formula; symmetry; case; functional; remark; result; measured
InN2Sc; R-3m, #166; uniaxial strain ε = +1.5% along [0001]; PET-MAD-S 1.6 (machine-learned potential); -; "energy relative to the unstrained cell 2.923 meV/atom; uniaxial stress, positive in tension 5.162 GPa"; -
SnSi3C4; P-43m; -0.5% uniaxial strain along [111]; GFN1-xTB (tight binding); -; volume 11.7 Å³/atom; -
Ir2Pd; I4/mmm, #139; uniaxial strain ε = -4.5% along [001]; PET-MAD-S 1.6 (machine-learned potential); -; lowest optical phonon at the zone centre (negative if imaginary) 130.4 cm⁻¹; -
AsGa4P2Sb; Amm2, #38; -; PBEsol; -; computed band gap 0.00 eV; -
fcc Ag; -; -; PBE; -; "density of states within about 0.2 eV of the Fermi level 0.275 states/eV per atom; mean Fermi velocity 13.93 10⁵ m/s; shear modulus (Hill average) 27.25 GPa; Young's modulus (Hill average) 74.37 GPa; elastic constant C11 111.0 GPa; elastic constant C12 81.71 GPa"; shear modulus = 30.3 GPa (fcc), Young's modulus = 80 GPa (bulk), C11 = 120 GPa (fcc, single crystal, 298 K), C12 = 93.4 GPa (A1, single crystal, 298 K, adiabatic)
BiGeNi2; Amm2, #38; -; PBE; -; largest spin moment on one atom 0.000 μB; -
tetradymite-type Sb2SeTe2; -; under +1.5% shear between [11-20] and [0001]; SevenNet-l3i5+D3(BJ) (machine-learned potential); -; "energy relative to the unstrained cell 0.478 meV/atom; shear stress 0.345 GPa"; -
CsLiNb2O6; R3m, #160; -; PBE; -; formation energy -2.38 eV/atom; -
Al2Ir; P4/mmm, #123; -; r2SCAN; -; volume 16.9 Å³/atom; -
MgNiO2; R-3m; +2.4% biaxial strain in the (0001) plane, other dimensions held; PBEsol; -; magnetic moment 0.00 μB/atom; -
Y2GeO5; C2/c; +1.2% biaxial strain in the (100) plane; PBEsol; doubtful; hole mass (harmonic mean over directions) 1.810 m_e; -
AlIn3P4; P-43m; -; PBEsol; -; computed band gap 1.19 eV; AlIn3P4 (alloy, P63mc): band gap = 2.05 eV (nanostructure, 300 K, cathodoluminescence)
BaCaTi2O6; P4/mmm; -; rVV10; -; electron effective mass 0.60 m_e; -
C2HfZr; R-3m, #166; biaxially strained by -0.5% in the (0001) plane; PBEsol; -; "density of states within about 0.2 eV of the Fermi level 0.147 states/eV per atom; energy relative to the unstrained cell 1.061 meV/atom; mean in-plane stress, positive in tension -2.654 GPa"; -
C15 ScIr2; Fd-3m; -; PBE+rVV10L; -; density of states within about 0.2 eV of the Fermi level 0.673 states/eV per atom; -
WCoNi2; Pmmm; -; r²SCAN+rVV10; "not the ground state; doubtful: it includes the strain energy of another functional's geometry"; formation energy 0.12 eV/atom; -
Ag5FI4; I4/mmm, #139; -; PBEsol; -; "density 6.791 g/cm³; mean distance to the nearest neighbour 2.652 Å; lattice constant a 9.590 Å; lattice constant c 5.668 Å; mean distance from the I site to its 5 nearest neighbours 2.923 Å"; -
Ag2CoAlF7; Imma; -; PBE+U; -; magnetic moment 0.00 μB/atom; -
C2N3Nb2W3; Pm, #6; biaxially strained by +3% in the (010) plane; LDA; doubtful; energy relative to the unstrained cell 45.37 meV/atom; -
KOSY; Pmm2, #25; -; PBEsol; -; "lowest optical phonon at the zone centre (negative if imaginary) 58.54 cm⁻¹; mean electronic relative permittivity 3.543; long-wavelength refractive index (mean over directions) 1.882"; -
GaInPSb; Pmm2, #25; -; PBE; -; volume 28.1 Å³/atom; -
Li2SbAsO6; R3; -; r2SCAN; -; "lattice constant a 5.023 Å; lattice constant c 14.21 Å; density 4.919 g/cm³; mean distance to the nearest neighbour 1.895 Å"; -
FeMn3Ni4; Cmmm, #65; -; PBE; -; formation energy -0.01 eV/atom; -
GeO4Si; P2_1, #4; biaxially strained by -1.2% in the (100) plane; PBE; doubtful; "mean distance to the nearest neighbour 1.685 Å; shortest distance from Ge to its first shell of neighbours 1.768 Å; longest distance from Ge to its first shell of neighbours 1.781 Å"; -
NaTl-type CdLi; -; -; PBEsol; -; "density of states within about 0.2 eV of the Fermi level 0.342 states/eV per atom; mean Fermi velocity 10.09 10⁵ m/s"; -
As3Ga5Sb2; Cm, #8; -; PET-OMAD-S (machine-learned potential); -; volume 24.9 Å³/atom; -
La5Co4HgGa15; I4mm; -; PBE; -; "lattice constant a 4.340 Å; lattice constant c 52.52 Å"; -
Al2Co2Cu3; R3m, #160; -; PET-OMat-S (machine-learned potential); -; bulk modulus 133 GPa; -
ScAlO3; R3c; -; PBEsol; doubtful; electron effective mass 2.74 m_e; -
PtS4Zr; P2/m, #10; -; rVV10; -; mean distance from the Pt site to its 6 nearest neighbours 2.469 Å; -
Al8Fe4La; I4/mmm, #139; -; PBE; -; formation energy -0.39 eV/atom; -
Mg3SeTe2; P3m1, #156; (0001) biaxial strain, ε∥ = +1%, ε⊥ = 0; HSE06@PBE; -; computed band gap 2.64 eV; -